DFT results

1. tetragonal SnS2 [I-42d], spin polarization neglected: r2SCAN+rVV10 volume 27.0 Å³ per atom
2. orthorhombic Be3B2C [Pnma]: DFT-r2SCAN volume 7.5 Å³ per atom
3. Sm5Th3Sb8 [R-3m]: r2SCAN+rVV10 volume 31.5 Å³ per atom
4. hexagonal Mg2Fe6Ni6As7 [P-6]: DFT-r2SCAN volume 13.7 Å³ per atom
5. hexagonal Ba3Zn3Bi4 [P63/mmc], spin polarization neglected: DFT-r2SCAN volume 37.9 Å³ per atom
6. rhombohedral Ti6C [R-3]: DFT-r2SCAN volume 15.8 Å³ per atom
7. trigonal Ni2Pd5Cu4Au [P-3m1]: DFT-r2SCAN volume 13.4 Å³ per atom
8. rhombohedral CaPbO3 [R3c]: DFT-r2SCAN volume 14.2 Å³ per atom
9. monoclinic CuNiFeKrS4 [P21/m]: r2SCAN+rVV10 volume 20.1 Å³ per atom
10. orthorhombic Ru5PdGa6 [Immm]: DFT-r2SCAN volume 13.6 Å³ per atom
11. Fe3Al2 [I41/amd]: revTPSS volume 11.8 Å³ per atom
12. orthorhombic PtTiO4 [Cmmm]: r2SCANh volume 10.6 Å³ per atom
13. triclinic Al2RuVO6 [P1]: r2SCAN+U volume 9.3 Å³ per atom
14. monoclinic RhOF [P21/c]: DFT-r2SCAN volume 11.1 Å³ per atom
15. Sc4As3 [R-3m]: r2SCAN+rVV10 volume 21.9 Å³ per atom
16. Cu3O4 [P21/c]: r2SCAN+U volume 10.2 Å³ per atom
17. rhombohedral DyZr3N2 [R-3m]: DFT-r2SCAN volume 17.0 Å³ per atom
18. orthorhombic HoTi2Al [Pbcm]: DFT-r2SCAN volume 20.2 Å³ per atom
19. rhombohedral CaNi3GeO8 [R-3m]: DFT-r2SCAN volume 11.7 Å³ per atom
20. monoclinic WO2 [P21/c]: r2SCAN+U volume 11.4 Å³ per atom; vs measured: volume 11.09 Å³/atom (diffraction)
21. tetragonal Ag2MgGeTe4 [I-42m]: r2SCAN+rVV10 volume 31.4 Å³ per atom
22. orthorhombic BaCo2SnN2 [Pmmn]: DFT-r2SCAN volume 19.4 Å³ per atom
23. monoclinic Cu5Si2 [C2/m]: DFT-r2SCAN volume 12.0 Å³ per atom
24. tetragonal U4Co3Ni [P-4m2]: DFT-r2SCAN volume 15.0 Å³ per atom
25. MgGeAs2 [I-42d]: rev-vdW-DF2 volume 25.1 Å³ per atom
26. cubic Rh2MnAl [Fm-3m]: DFT-r2SCAN volume 13.6 Å³ per atom
27. NaCoC [Cmce]: DFT-r2SCAN volume 14.0 Å³ per atom
28. triclinic TaF [P-1]: DFT-r2SCAN volume 15.7 Å³ per atom
29. orthorhombic SrCrO3 [C2221]: r2SCAN+U volume 11.8 Å³ per atom
30. AlSiP [P3m1]: DFT-r2SCAN volume 20.5 Å³ per atom
31. Li4RhH4 [I4/m]: DFT-r2SCAN volume 8.8 Å³ per atom; vs measured: volume 9.18 Å³/atom (diffraction)
32. trigonal CaMn2GeN4 [P3121]: DFT-r2SCAN volume 12.3 Å³ per atom